Simulation summary

alpha-Ti (P63/mmc) by optB88-vdW -> elastic constant C33 189 GPa, elastic constant C44 39.9 GPa, elastic constant C66 47.9 GPa; vs observed: C33 180.7 GPa (hcp, single crystal, 298 K), C44 46.7 GPa (hexagonal, single crystal, 293 K), C66 35 GPa (hcp)
skutterudite RhAs$_{3}$ by r²SCAN -> elastic constant C33 248 GPa, elastic constant C44 79.5 GPa, elastic constant C66 79.5 GPa
tetragonal NiLaO$_{2}$ (P4/mmm) by LDA -> elastic constant C33 273 GPa, elastic constant C44 60.8 GPa, elastic constant C66 87.7 GPa
fcc Rh by PBE0 -> elastic constant C33 479 GPa, elastic constant C44 216 GPa, elastic constant C66 216 GPa; vs observed: C44 184 GPa (fcc, 300 K)
B1 LaS by LDA -> elastic constant C33 235 GPa, elastic constant C44 22.6 GPa, elastic constant C66 22.6 GPa
AlCr$_{2}$C MAX phase by optB86b-vdW -> elastic constant C33 358 GPa, elastic constant C44 136 GPa, elastic constant C66 142 GPa
scheelite-type PbWO4 (I41/a) by PBE+D3 (remark: D3 may have made this false) -> elastic constant C33 83.9 GPa, elastic constant C44 24.5 GPa, elastic constant C66 37.7 GPa
cubic Fe$_{5}$Eu$_{3}$O$_{12}$ (Ia$\bar{3}$d) by HSE06+D3 -> elastic constant C33 279 GPa, elastic constant C44 76.2 GPa, elastic constant C66 76.2 GPa; vs observed: C44 76.2 GPa (ultrasonic velocities)
NbFeSb (F-43m) by r²SCAN+rVV10 -> elastic constant C33 351 GPa, elastic constant C44 73.7 GPa, elastic constant C66 73.7 GPa
Cr2O3 (R-3c) by vdW-DF-cx -> elastic constant C33 341 GPa, elastic constant C44 150 GPa, elastic constant C66 85.3 GPa; vs observed: C33 362 GPa (single crystal), C44 159 GPa (eskolaite, 298 K)
cubic Pt (Fm$\bar{3}$m) by vdW-DF3-opt2 -> elastic constant C33 326 GPa, elastic constant C44 64.1 GPa, elastic constant C66 64.1 GPa; vs observed: C44 73.4 GPa (single crystal, 300 K, inelastic X-ray scattering)
C54 TiSi2 (Fddd) by BLYP -> elastic constant C33 326 GPa, elastic constant C44 67.0 GPa, elastic constant C66 89.5 GPa
PdH (Fm-3m) by PBE -> elastic constant C33 199 GPa, elastic constant C44 60.2 GPa, elastic constant C66 60.2 GPa
orthorhombic CuCa$_{2}$O$_{3}$ (Immm) by PBE0 -> elastic constant C33 267 GPa, elastic constant C44 119 GPa, elastic constant C66 39.1 GPa
sodium bromate (NaBrO3) (P213) by PBE -> elastic constant C33 46.0 GPa, elastic constant C44 14.3 GPa, elastic constant C66 14.3 GPa; vs observed: C44 16.5 GPa (77 K, ultrasonic pulse superposition)
cubic perovskite SrGeO$_{3}$ by optB88-vdW -> elastic constant C33 295 GPa, elastic constant C44 145 GPa, elastic constant C66 145 GPa
LaRu4Sb12 (Im-3) by r²SCAN -> elastic constant C33 208 GPa, elastic constant C44 45.4 GPa, elastic constant C66 45.4 GPa
layered perovskite RuSr$_{2}$O$_{4}$ by vdW-DF3-opt2 -> elastic constant C33 248 GPa, elastic constant C44 63.5 GPa, elastic constant C66 61.2 GPa; vs observed: C33 257.2 GPa (tetragonal layered perovskite, single crystal, 4 K, resonant ultrasound spectroscopy), C44 69.5 GPa (tetragonal layered perovskite, single crystal, 4 K, resonant ultrasound spectroscopy), C66 61.2 GPa (300 K, resonant ultrasound spectroscopy)
zinc-blende HgSe (F-43m) by revPBE -> elastic constant C33 47.5 GPa, elastic constant C44 20.9 GPa, elastic constant C66 20.9 GPa; vs observed: C44 22 GPa (at 300 K, by pulse-echo sound-velocity measurements)
beta-PbF$_{2}$ by r²SCAN+D3 -> elastic constant C33 115 GPa, elastic constant C44 23.4 GPa, elastic constant C66 23.4 GPa; vs observed: C44 24.54 GPa (fluorite, single crystal)
hexagonal V$_{6}$BaO$_{11}$ (P6$_{3}$/mmc) by PBE -> elastic constant C33 265 GPa, elastic constant C44 87.9 GPa, elastic constant C66 93.3 GPa
Ni2Si (Pnma) by r²SCAN -> elastic constant C33 362 GPa, elastic constant C44 63.0 GPa, elastic constant C66 79.3 GPa
monoclinic WZnO$_{4}$ (P2/c) by HSE06 -> elastic constant C33 296 GPa, elastic constant C44 63.0 GPa, elastic constant C66 16.7 GPa
antifluorite Li$_{2}$O by optB88-vdW -> elastic constant C33 208 GPa, elastic constant C44 60.5 GPa, elastic constant C66 60.5 GPa; vs observed: C44 59 GPa (300 K, inelastic neutron scattering)